First-principles data

Zn₃Pt₃Ge₂ (R3m, rhombohedral) was studied in RPBE, where its volume equals 17.6 A^3/atom. Within r2SCAN0, Mg2TiSiO6 (R3) (at 9 GPa) is found to have a calculated band-gap energy of 6.32 eV. When AgCl (Fm-3m) is measured, the smallest direct gap is 5.1 eV (roughly, at an unstated temperature, from the absorption edge). NaCl-type AgCl was studied in r2SCAN meta-GGA, where its calculated smallest direct gap equals 3.693 eV. Within SevenNet-l3i5 (machine-learned potential), CsW3O9 (P6/mmm) is found to have a volume of 14.7 A^3/atom. A 2D slab of MoWSe₃Te (+1.5% in-plane uniaxial strain perpendicular to the shortest lattice vector) was studied in RPBE (remark: doubtful), where its ionization potential (IP) equals 5.18 eV. MnCo6Pt (P4/mmm) (-2% uniaxial strain along [110]) was studied in DFT (PBEsol) (remark: doubtful), where its average Poisson strain equals 0.487 %. Within DFT (PBEsol), TlSe (P63/mmc) (-0.5% biaxial strain in the (0001) plane) is found to have a DOS within ~0.2 eV of E_F of 0.507 states/eV per atom and an avg. Fermi velocity v_F of 5.647 10⁵ m/s. Within DFT (PBEsol), In2ScAlN4 (Pm) (+1% biaxial strain in the (100) plane) is found to have an E_strain of 2.423 meV atom⁻¹ and an average in-plane stress (σ_xx + σ_yy)/2 (tensile > 0) of 2.934 GPa. Within rVV10, WTaCN (Pmm2, orthorhombic) is found to have a calculated band-gap energy of 0.00 eV. Measurements on TiB2 (P6/mmm) find a volume of 8.55 Å³/atom (diffraction). AlB2-type TiB2 (P6/mmm) was studied in DFT (PBEsol), where its volume equals 8.4 A^3/atom. CdPbSSe (R3m, rhombohedral) ((112̄0) in-plane biaxial strain of +3%) was studied in mBJ, where its calculated band-gap energy equals 1.32 eV. Si2CGe (Cm) (-2% biaxial strain in the (010) plane) was studied in DFT (PBE), where its calculated band-gap energy equals 0.00 eV. Within DFT (PBEsol), TiZrBa₂O₆ (P4/mmm, tetragonal) ((110) in-plane biaxial strain of -1%) is found to have a volume of 13.4 A^3/atom. NiK₃F₆ (P1̄, triclinic) was studied in PBE+U, where its volume equals 16.9 A^3/atom. ZnCdS₂ (P3m1, trigonal) (under uniaxial strain of +2% in the [112̄0] direction) was studied in DFT (PBEsol), where its average electron effective mass equals 0.13 mₑ. Al₂GaScO₆ (R3, rhombohedral) (ordered R3 structure with 38% unlike-atom pairs) was studied in DFT (PBE) (remark: doubtful: it includes the strain energy of another functional's geometry), where its ΔH_f equals -2.76 eV per atom. NbKO₃ (Pm3̄m, cubic) (-2.4% axial strain along [111] at fixed cross-section) was studied in DFT (PBE) (remark: doubtful), where its reciprocal of the direction-averaged inverse hole effective mass equals 1.485 mₑ. Within PBE+D3(BJ), Ge₂SiN₄ (Cc, monoclinic) ((001) in-plane biaxial strain of -0.5%) is found to have an average electron effective mass of 0.30 mₑ. V₆SmSi₆ (Cmcm, orthorhombic) was studied in DFT (PBE), where its a equals 8.316 Å, its b equals 17.91 Å and its lattice parameter c equals 5.176 Å. Within GFN1-xTB (tight binding), Ni₂Co₃Si₁₀ (C2/m, monoclinic) (under uniaxial strain of -1% in the [010] direction) is found to have a volume of 14.0 A^3/atom. Within DFT (PBEsol), a sheet of BN (remark: without LO-TO splitting) is found to have an ω_max(Γ) of 1366 cm-1. In experiments on unstrained ZnO (P63mc), the band gap is 3.24 eV (powder, diffuse reflectance). Within GW (G0W0 from PBE), wurtzite ZnO (P63mc) (+2% uniaxial strain along [0001]) is found to have a calculated band-gap energy of 1.78 eV. AlCu (R-3m) (on the lattice of PtCu) was studied in DFT (PBEsol), where its DOS within ~0.2 eV of E_F equals 0.340 states/eV per atom, its avg. Fermi velocity v_F equals 8.763 10⁵ m/s, its direction-averaged Drude plasma frequency equals 7.855 eV, its intraband plasma energy for polarisation parallel to the basal plane equals 8.125 eV, its ħω_p,c equals 7.286 eV and its ρ × λ (directional average) equals 8.148 10⁻¹⁶ Ω m². Within PBE0@PBE, perovskite-type RbNbO3 (Amm2) is found to have a calculated smallest direct gap of 5.485 eV. Within DFT (PBE), Zr₂Li₄SiGeO₁₀ (P4̄m2, tetragonal) (remark: doubtful) is found to have a reciprocal of the direction-averaged inverse hole effective mass of 1.633 mₑ. Within DFT (PBEsol), NbTaN (P4/nmm, tetragonal) (under uniaxial strain of -1.6% in the [110] direction) is found to have a volume of 12.8 A^3/atom. SnGeSi (C2/m, monoclinic) ((001) in-plane biaxial strain of +0.5%) was studied in GFN1-xTB (tight binding), where its volume equals 25.8 A^3/atom. Experimentally, unstrained WO2 (P21/c) has a volume of 11.09 Å³/atom (diffraction). Within DFT (PBEsol), rutile-type WO₂ ((001) in-plane biaxial strain of +0.8%) is found to have a volume of 11.1 A^3/atom. Within DFT-LDA, HfZrNi2Si4 (Pm) (+1.5% biaxial strain in the (001) plane) is found to have a first-shell Ni bond distance (max.) of 2.713 Å and a perpendicular strain ε_⊥ along the (001) normal of -1.683 %. Al₂NP (P3m1, trigonal) (under an applied pressure of 6 GPa) was studied in HSEsol, where its calculated smallest direct gap equals 0.183 eV. Within PBEsol+U, Ti₂CaSrO₆ (Cmmm, orthorhombic) ((001) in-plane biaxial strain of -2%) is found to have a calculated band-gap energy of 2.28 eV. H-LaBO₃ (P2₁/m, monoclinic) (+2% axial strain along [001] at fixed cross-section) was studied in PBE+D3 (remark: doubtful), where its average electron effective mass equals 2.93 mₑ.